DFT results

Compound  Symmetry  System  Theory  Remark  Result  observed
tetragonal Zr₃HfSe₈  I4̄2m, No. 121  -  HSE06@PBE  -  calculated VBM–CBM gap 1.43 eV  -
orthorhombic Cu₃AsS₄  Pmn2₁, No. 31  +1.5% biaxial strain in the (001) plane, other dimensions held  PET-MAD-S 1.6 (machine-learned potential)  -  strain energy per atom 4.599 meV atom⁻¹; average in-plane stress (tensile positive) 2.617 GPa  -
WTaTe₄  -  atomically thin sheet  DFT-PBEsol  -  vacuum work function 4.96 eV  -
CuAu-ordered Ga₂PAs  P4̄m2, No. 115  -0.5% biaxial strain in the (001) plane  DFT-PBE  -  lowest optical-branch frequency at the BZ center (negative for an imaginary mode) 87.87 1/cm  -
trigonal NbSn₂WS₈  P3m1, No. 156  -  r²SCAN+rVV10  doubtful  average DOS within approximately ±0.4 eV of the Fermi level 0.223 states/eV per atom  -
tetragonal hafnium zirconate (HfZrO₄)  P4̄m2, No. 115  +1% biaxial strain in the (001) plane  WC  -  volume per atom 11.2 Å³/atom  -
alpha-trisilicon tetranitride  P31c, No. 159  +1.6% uniaxial strain along [0001], other dimensions held  GFN1-xTB (tight binding)  -  calculated lowest direct band-gap energy E_dir 4.815 eV  unstrained Si3N4 (P31c): optical gap 5.6 eV (powder, diffuse reflectance edge)
tetragonal AlIn₂P₂As  I4̄m2, No. 119  -  DFT-PBE  -  lowest optical-branch frequency at the BZ center (negative for an imaginary mode) 55.26 1/cm  -
In2PSb  Pmm2  -  DFT-PBE  -  calculated VBM–CBM gap 0.00 eV  -
L12 Au₃Ag  Pm3̄m, No. 221  +1.5% biaxial strain in the (001) plane  BLYP  -  calculated VBM–CBM gap 0.00 eV  -
monoclinic Hf₃CN₂  C2/m, No. 12  C2/m order with 50% unlike pairs  AM05  doubtful: it includes the strain energy of another functional's geometry  formation energy per atom -1.63 eV/atom  -
tetragonal Pb₂SnGe₃  I4̄m2, No. 119  -  DFT-PBE  -  formation energy per atom 0.18 eV/atom  -
tungsten(IV) selenide (WSe₂)  -  atomically thin sheet, on the lattice of PtSe2  DFT-r2SCAN  doubtful  average DOS within approximately ±0.2 eV of the Fermi level 0.471 states/eV per atom  -
Sn₃BaO₄  -  atomically thin sheet  DFT-PBE  doubtful  ionization potential (IP) 5.15 eV  -
orthorhombic CuNiIr  Fmm2, No. 42  -  DFT (LDA)  doubtful: it includes the strain energy of another functional's geometry  formation energy per atom 0.29 eV/atom  -
HfSnSi2O8  I-4m2  -  SevenNet-0 (machine-learned potential)  -  volume per atom 11.1 Å³/atom  -